Simulation summary

compound & symmetry & system & theory & Gd spin moment [μB] & measured \\
\hline
GdIn3 & Pm-3m, no. 221 & - & HSE06+D3 & 7.18 & - \\
Ba2GdInTe5 & Cmc2_1, no. 36 & - & LAK & 7.04 & - \\
GdCd4O(BO3)3 & Cm & - & vdW-DF-cx & 6.78 & - \\
gadolinium orthoaluminate perovskite & Pnma, no. 62 & - & RPBE & 6.81 & ordered moment = 6.1 μB (for Gd, below 0.83 of the Néel temperature, neutron diffraction) \\
rocksalt gadolinium mononitride & - & - & PBE+D3 & 6.86 & GdN (Fm-3m): ordered moment = 7 μB (film, 79.4 nm, for Gd, SQUID saturation magnetisation) \\
GdRh2Si2 & I4/mmm, no. 139 & - & vdW-DF2 & 6.98 & - \\
GdScS3 & Pnma, no. 62 & on the r2SCAN structure & PBEsol with its own U and V & 6.89 & - \\
GGG & Ia-3d, no. 230 & - & r²SCANh & 6.90 & - \\